SnGe4SiN8 (R3m, no. 160) | DFT-PBEsol (remark: without LO-TO splitting) | ω_max(Γ) 902 cm⁻¹
KBiGe2P4 (I-4, no. 82) | PET-OMat-S (machine-learned potential) (remark: without LO-TO splitting) | ω_max(Γ) 378 cm⁻¹
CsLaZr2O6 (Amm2) | SevenNet-l3i5 (machine-learned potential) (remark: without LO-TO splitting) | ω_max(Γ) 689 cm⁻¹
NbWS4 (P-6m2, no. 187) | r2SCAN+D3(BJ)-ATM (remark: without LO-TO splitting) | ω_max(Γ) 421 cm⁻¹
beryllium dibromide (BeBr2) (Ibam, no. 72), -3% strain applied along the [001] axis | PBE+D3(BJ) (remark: without LO-TO splitting) | ω_max(Γ) 602 cm⁻¹; vs expt.: unstrained BeBr2 (Ibam): highest zone-centre phonon = 585 cm⁻¹ (powder, Raman spectroscopy)
Ni2CuIn (F-43m, no. 216) | MACE-MPA-0 (machine-learned potential) (remark: without LO-TO splitting) | ω_max(Γ) 201 cm⁻¹
antiperovskite La3InN, (001)-plane biaxial strain: -3%, cell clamped out of plane | optB88-vdW (remark: without LO-TO splitting) | ω_max(Γ) 318 cm⁻¹
molybdenum(IV) telluride (MoTe2), two-dimensional (2D) nanosheet, strained -1.2% along both in-plane axes | Stillinger-Weber (force field) (remark: without LO-TO splitting) | ω_max(Γ) 330 cm⁻¹
GeSSe (P3m1, no. 156) | PBE+D3(BJ) (remark: without LO-TO splitting) | ω_max(Γ) 351 cm⁻¹
BiSbSe2Te (R3m, no. 160), +1.2% biaxial strain parallel to (0001) | DFT (LDA) (remark: without LO-TO splitting) | ω_max(Γ) 177 cm⁻¹; vs expt.: unstrained BiSbSe2Te (R3m): highest zone-centre phonon = 186.6 cm⁻¹ (5 K, polarised Raman scattering)
V4CN3 (Pm-3m, no. 221) | SevenNet-l3i5 (machine-learned potential) (remark: without LO-TO splitting) | ω_max(Γ) 526 cm⁻¹
common salt (NaCl) (Fm-3m, no. 225), cell parameters taken from NaBr | PET-OMAD-S (machine-learned potential) (remark: without LO-TO splitting) | ω_max(Γ) 98 cm⁻¹; vs expt.: unstrained NaCl (rock salt, Fm-3m): zone-centre TO phonon = 165 cm⁻¹
Ti5C2N3 (R-3m, no. 166) | PET-MAD-S 1.6 (machine-learned potential) (remark: without LO-TO splitting) | ω_max(Γ) 638 cm⁻¹
MgZn2O3 (P3m1), +1.5% biaxial strain in the (0001) plane, other dimensions held | PET-MAD-S 1.6 (machine-learned potential) (remark: without LO-TO splitting) | ω_max(Γ) 583 cm⁻¹
NaCuSe (P4/nmm, no. 129), (110)-plane biaxial strain: +2.4%, cell clamped out of plane | DFT-PBE (remark: without LO-TO splitting) | ω_max(Γ) 167 cm⁻¹
GaS, sheet | DFT-PBEsol (remark: without LO-TO splitting) | ω_max(Γ) 355 cm⁻¹